We ran GGA-PBE on TbScO₃ (terbium scandate) in Pnma, no. 62 and found that its average volume per atom is 12.6 A^3/atom. Measurements on it find a volume of 12.39 Å³/atom (diffraction).

When rock-salt ytterbium monoarsenide is calculated with r²SCAN, the average volume per atom is 24.4 A^3/atom. As measured, YbAs (Fm-3m) has a volume of 23.12 Å³/atom (diffraction).

We ran PBEsol, at 300 K with vibrations, on the crystal relaxed again in that on otavite (CdCO3) in R-3c and found that its average volume per atom is 11.6 A^3/atom. As measured, it has a volume of 11.39 Å³/atom (diffraction).

When Fe₂Ge₃ in P4̄c2, no. 116 is calculated with BLYP, the average volume per atom is 14.8 A^3/atom.

When FeCaSi₂O₆ hedenbergite is calculated with PBE+D3, the average volume per atom is 11.2 A^3/atom. In experiments on it, the volume is 11.23 Å³/atom (100 K, diffraction).

We ran PBE+D3 on Mg2Pb in Fm-3m and found that its average volume per atom is 26.2 A^3/atom. In experiments on it, the volume is 26.38 Å³/atom (293 K, diffraction).

We ran optB88-vdW on rutile TiO2 in P42/mnm and found that its average volume per atom is 10.6 A^3/atom. When it is measured, the volume is 10.41 Å³/atom (diffraction).

We ran MACE-MPA-0 (a learned potential that was trained on PBE), at its own relaxed structure and not DFT's on AuCu3-type Pt₃Tm and found that its average volume per atom is 17.3 A^3/atom. When it is measured, the volume is 16.48 Å³/atom (diffraction).

When CdTm₂S₄ in Fd3̄m, no. 227 is calculated with B3LYP, the average volume per atom is 25.5 A^3/atom.

When tetragonal lead(II) titanate is calculated with optB88-vdW, the average volume per atom is 13.2 A^3/atom. In experiments on PbTiO3 (P4mm), the volume is 12.68 Å³/atom (298 K, diffraction).

When CaIrO₃ (calcium iridate) in Cmcm, no. 63 is calculated with GGA-PBEsol, the average volume per atom is 11.1 A^3/atom. In experiments on CaIrO3 (Cmcm), the volume is 11.34 Å³/atom (298 K, diffraction).

When InNaSe₂ in R3̄m, no. 166 is calculated with HSE06, the average volume per atom is 24.1 A^3/atom. As measured, it has a volume of 23.79 Å³/atom (diffraction).

When AlBr₃ (aluminium tribromide) in P2₁/c, no. 14 is calculated with PET-MAD (a learned potential that was trained on r2SCAN), at its own relaxed structure and not DFT's, the average volume per atom is 35.4 A^3/atom. Experimentally, it has a volume of 34.16 Å³/atom (293 K, diffraction).

When RbCuZrSe3 in Cmcm is calculated with GGA-PBE, the average volume per atom is 26.1 A^3/atom.

We ran r²SCAN on Re3B in Cmcm and found that its average volume per atom is 12.3 A^3/atom. In the lab, Re3B (Cmcm) shows a volume of 12.21 Å³/atom (diffraction).

We ran GGA-PBEsol on orthorhombic barium diiodide in Pnma, no. 62 and found that its average volume per atom is 40.4 A^3/atom. Measurements on it find a volume of 42.18 Å³/atom (diffraction).